compound & symmetry & system & method & remark & result & expt. \\
\hline
TiW$_4$Ru$_5$ & P4/mmm & - & PET-OMAD-S (machine-learned potential) & - & elastic stiffness constant C$_{44}$ 121.0 GPa; isotropic Poisson ratio (VRH) 0.325; v$_L$ (polycrystal) 5.448 km s⁻¹; S-wave velocity of the polycrystalline material 2.776 km s⁻¹; elastic-constant Debye temperature T$_D$ 380.4 K & - \\
PbNiCl$_4$ & C2/m & - & rev-vdW-DF2 & - & E$_f$ -0.9 eV/atom & - \\
MnAl & Pm-3m & - & PET-OMat-S (machine-learned potential) & not the ground state & atomic volume 13 Å3/atom & - \\
YScInN$_3$ & I4mm & - & PBE & doubtful & conduction-band effective mass 0.30 mₑ & - \\
TaNb$_3$CO$_3$ & R3m & - & MACE-MPA-0 (machine-learned potential) & without LO-TO splitting & top zone-centre optical mode 588 cm⁻¹ & - \\
Li$_2$Cr$_2$Al$_2$O$_7$ & P$\bar{3}$1c & - & r²SCAN & - & magnetization M 0.0 μB per atom & - \\
Na$_{12}$Au$_2$CuAgO$_8$ & Amm2 & -1% (001) biaxial strain & PBE & - & conduction-band effective mass 1.05 mₑ & - \\
SnGeSeTe & - & sheet, +1.6% uniaxial strain in its plane, at right angles to a shortest lattice vector, other dimensions held & LDA & doubtful & ionization energy 4.3 eV & - \\
NaBiZr2O6 & R3 & - & PBEsol & - & elastic stiffness constant C$_{13}$ 66.54 GPa; elastic stiffness constant C$_{33}$ 162.5 GPa; elastic stiffness constant C$_{44}$ 60.99 GPa; isotropic Poisson ratio (VRH) 0.272; v$_L$ (polycrystal) 5.603 km s⁻¹; S-wave velocity of the polycrystalline material 3.134 km s⁻¹ & - \\
TaW$_2$MoN$_4$ & P$\bar{3}$m1 & -1.6% (0001) biaxial strain & PBEsol & - & N(E) within ~0.2 eV of E$_F$ 0.404 states/eV per atom; strain energy per atom 12.68 meV atom⁻¹; average in-plane stress (tensile positive) -12.75 GPa & - \\
Al$_2$Cu & P$\bar{3}$m1 & uniaxial strain ε = +1.5% along [1$\bar{1}$00] & revPBE & - & atomic volume 15 Å3/atom & unstrained Al2Cu (I4/mcm): volume 14.96 Å³/atom (diffraction) \\
ordered InP$_{0.6}$As$_{0.4}$ & Cm & uniaxial strain ε = +1.2% along [010] & PET-OMAD-S (machine-learned potential) & - & strain energy per atom 0.955 meV atom⁻¹; applied uniaxial stress (σ > 0 for tension) 0.928 GPa & - \\
CoNiO2 & P2/m & - & PET-OMat-S (machine-learned potential) & doubtful & atomic volume 10 Å3/atom & - \\
LaMn$_3$Si$_2$ & P6/mmm & - & SevenNet-l3i5 (machine-learned potential) & without LO-TO splitting & top zone-centre optical mode 374 cm⁻¹ & - \\
InGaNAs & P3m1 & -0.5% biaxial strain in the (11-20) plane & MACE-MPA-0 (machine-learned potential) & - & atomic volume 19 Å3/atom & - \\
Li$_2$Y & Fd$\bar{3}$m & - & PBE & - & bulk elastic modulus 26 GPa & - \\
ordered GeS$_{0.5}$Te$_{0.5}$ & Cm & - & GW (G0W0 from PBEsol) & - & computed E$_g$ (direct) 0.559 eV & - \\
ordered InP$_{0.5}$As$_{0.5}$ & C2 & - & PET-MAD-S 1.6 (machine-learned potential) & - & atomic volume 27 Å3/atom & - \\
ZnTe & F-43m & +2.4% biaxial strain in the (001) plane & Stillinger-Weber (force field) & without LO-TO splitting & top zone-centre optical mode 277 cm⁻¹ & unstrained ZnTe (zinc blende, F-43m): highest zone-centre phonon 177 cm⁻¹ (single crystal, 300 K, off-resonance Raman) \\
MnSO$_4$ & Cmcm & spin polarisation off & r²SCAN & - & a 5.299 Å; b-axis lattice constant 8.055 Å; c-axis length 5.597 Å; mass density 4.198 g cm⁻³; mean nearest-neighbour (NN) spacing 1.564 Å & MnSO4 (Cmcm): a = 5.267, b = 8.046, c = 6.848 Å (diffraction, on the paper's own axes); MnSO4 (α, Cmcm): density 3.46 g/cm³ (X-ray density, from lattice constants) \\
Ba3Pb3V4S16 & C2/m & - & PET-OMat-S (machine-learned potential) & without LO-TO splitting & top zone-centre optical mode 513 cm⁻¹ & - \\
Pt4S3Se2Te3 & P3m1 & - & rev-vdW-DF2 & - & computed electronic band gap 0.0 eV & - \\
La4HfZr2O12 & R-3 & -1% uniaxial strain along [11-20] & PET-OMat-S (machine-learned potential) & - & strain energy per atom 0.903 meV atom⁻¹; applied uniaxial stress (σ > 0 for tension) -2.084 GPa & - \\
La$_3$YO$_6$ & Pm & -1% (001) biaxial strain & r²SCAN & - & conduction-band effective mass 1.23 mₑ & - \\